{"formula": "hexagonal zinc(II) selenide", "case": "+3% biaxial strain parallel to (0001)", "xc": "GGA-PBEsol", "energy relative to the unstrained structure [meV/atom]": 14.99, "mean in-plane stress (negative in compression) [GPa]": 3.541}
{"formula": "t-selenium", "case": "+1% biaxial strain parallel to (0001)", "xc": "HSE06@PBE", "calculated E_gap [eV]": 1.11, "experiment": "unstrained Se (hexagonal, P3121): band gap = 1.74 eV (300 K, direct)"}
{"formula": "ZrPtS2Se2", "sg": "P2/m", "xc": "PET-OMat-S (machine-learned potential)", "remark": "doubtful: it includes the strain energy of another functional's geometry", "formation energy per atom [eV/atom]": -0.82}
{"formula": "t-tellurium", "case": "+1.2% strain applied along the [0001] axis", "xc": "revPBE", "remark": "doubtful: the gap is so narrow that the bands may be crossed or inverted", "calculated E_gap [eV]": 0.12, "experiment": "unstrained Te (P3121): band gap = 0.33 eV (298 K)"}
{"formula": "In2PAs", "sg": "I-42d", "xc": "r2SCAN+D4", "lowest zone-center optical phonon frequency (negative if imaginary) [cm⁻¹]": 58.79}
{"formula": "BaCaSi4", "sg": "P2/m", "xc": "PET-OMAD-S (machine-learned potential)", "GH [GPa]": 34.52, "E_VRH [GPa]": 86.29}
{"formula": "Hf2N2Se", "sg": "P-3m1", "xc": "SevenNet-0 (machine-learned potential)", "cell volume per atom [A^3/atom]": 15.1}
{"formula": "V2C", "sg": "P-3m1", "xc": "GGA-PBE", "calculated E_gap [eV]": 0.00, "experiment": "VC0.5 (alloy, orthorhombic, Pbcn): band gap = 0 eV (a metal, no gap)"}
{"formula": "antimony(III) sulfide (Sb2S3)", "sg": "C2/m", "case": "-3% strain applied along the [100] axis", "xc": "revPBE+D3(BJ)", "energy relative to the unstrained structure [meV/atom]": 2.843, "σ (uniaxial, tension positive) [GPa]": -1.413}
{"formula": "NbZr2SiO8", "sg": "P-4m2", "xc": "MACE-MPA-0 (machine-learned potential)", "remark": "without LO-TO splitting", "highest phonon wavenumber at q = 0 (without LO–TO splitting) [cm⁻¹]": 713}
{"formula": "InAlPSb", "sg": "Pmm2", "case": "-1% biaxial strain parallel to (001)", "xc": "PET-OMat-S (machine-learned potential)", "lowest zone-center optical phonon frequency (negative if imaginary) [cm⁻¹]": 63.83}
{"formula": "Ga5AlP6", "sg": "P3m1", "case": "under +6.75% shear between [0001] and [1-100]", "xc": "GGA-PBEsol", "calculated E_gap [eV]": 0.92}
{"formula": "Ba2ZrPbO6", "sg": "P4/mmm", "case": "+3% biaxial strain in the (001) plane", "xc": "GGA-PBE", "unit-cell edge length a [angstrom]": 4.423, "lattice parameter c [angstrom]": 8.418, "density ρ [g/cm^3]": 6.747, "avg. NN distance rNN [angstrom]": 2.324, "d_min(Zr–first shell) [angstrom]": 2.050, "distance from Zr to its farthest first-shell neighbor [angstrom]": 2.211}
{"formula": "ZrGeSi2O8", "sg": "P3m1", "xc": "r²SCAN", "me* [m_0]": 0.71}
{"formula": "Fe2IrPd", "sg": "P4/mmm", "xc": "GGA-PBE", "remark": "doubtful: the average over energy may be far from the value at the Fermi level itself, and can even change the other way", "density of states N(E) averaged over approximately EF ± 0.4 eV [states/eV per atom]": 0.814}
{"formula": "AgSrLaTeO6", "sg": "F-43m", "xc": "MACE-MPA-0 (machine-learned potential)", "cell volume per atom [A^3/atom]": 14.6}
{"formula": "MgZn2O3", "sg": "I-4m2", "xc": "HSE", "calculated Eg^dir [eV]": 3.179, "experiment": "MgZn2O3 (alloy, P63mc): band gap = 3.99 eV (film, optical transmission)"}
{"formula": "Na2NiGaF7", "sg": "Imma", "xc": "r²SCAN", "net magnetic moment μ [μ_B/atom]": 0.00}
{"formula": "NbRuCo", "sg": "Imma", "case": "+2% biaxial strain parallel to (100)", "xc": "AM05", "calculated E_gap [eV]": 0.00}
{"formula": "MgCdHg2Se4", "sg": "Pmm2", "xc": "r²SCAN", "hole effective mass (harmonic mean over directions) [m_0]": 0.174}
{"formula": "MgCdZn4O6", "sg": "Cm", "xc": "GGA-PBEsol", "remark": "without LO-TO splitting", "highest phonon wavenumber at q = 0 (without LO–TO splitting) [cm⁻¹]": 569}
{"formula": "CaH2O2", "case": "sheet, +3% in-plane biaxial strain", "xc": "DFT-LDA", "EA [eV]": 0.86}
{"formula": "TiP-type hafnium phosphide", "sg": "P63/mmc", "xc": "rSCAN", "remark": "doubtful: it includes the strain energy of another functional's geometry", "formation energy per atom [eV/atom]": -1.46}
{"formula": "WMo3S4Se4", "sg": "Cm", "xc": "PBE+D3(BJ)", "d_min(W–first shell) [angstrom]": 2.394, "distance from W to its farthest first-shell neighbor [angstrom]": 2.528}
{"formula": "Cr3CoAs4", "sg": "P2/m", "xc": "GGA-PBEsol", "formation energy per atom [eV/atom]": -0.15}
{"formula": "rhombohedral lanthanum aluminum oxide", "sg": "R-3c", "case": "+2% biaxial strain parallel to (11-20)", "xc": "GGA-PBEsol", "lowest zone-center optical phonon frequency (negative if imaginary) [cm⁻¹]": -60.40, "mean clamped-ion dielectric constant": 4.753, "mean long-wavelength refractive index": 2.180, "experiment": "unstrained LaAlO3 (R-3c): refractive index = 2 (single crystal, at 611 nm); unstrained LaAlO3 (perovskite, R-3c): electronic permittivity = 4.51 (single crystal, FTIR reflectivity with factorized TO-LO fit)"}
{"formula": "LaYAl2O6", "sg": "R32", "case": "+2.4% strain applied along the [11-20] axis", "xc": "r²SCAN", "remark": "without LO-TO splitting", "highest phonon wavenumber at q = 0 (without LO–TO splitting) [cm⁻¹]": 753}
{"formula": "Au2PdIn", "sg": "P4/mmm", "case": "(001) plane strained biaxially by -3%, remaining dimensions unchanged", "xc": "DFT-LDA", "density of states N(E) averaged over approximately EF ± 0.2 eV [states/eV per atom]": 0.390, "average vF [10⁵ m/s]": 7.558, "energy relative to the unstrained structure [meV/atom]": 35.30, "mean in-plane stress (negative in compression) [GPa]": -12.01}
{"formula": "Pt3Zn3Sn2", "sg": "Pm", "xc": "SevenNet-0 (machine-learned potential)", "bulk modulus [GPa]": 78}
{"formula": "Cu2MnSiTe4", "sg": "I-42m", "case": "at a pressure of 4 GPa", "xc": "MACE-MPA-0 (machine-learned potential)", "cell volume per atom [A^3/atom]": 25.9}
{"formula": "CaMnSe2", "sg": "I41/amd", "xc": "GGA-PBE", "GH [GPa]": 30.14, "E_VRH [GPa]": 76.72, "Poisson's ratio (Voigt–Reuss–Hill average)": 0.273, "longitudinal sound velocity vl (polycrystalline) [km/s]": 4.604, "polycrystalline transverse sound velocity [km/s]": 2.573}
{"formula": "TiNb2TaC4", "sg": "P2/m", "case": "+2.4% uniaxial strain along [010]", "xc": "r2SCAN+rVV10", "cell volume per atom [A^3/atom]": 11.0}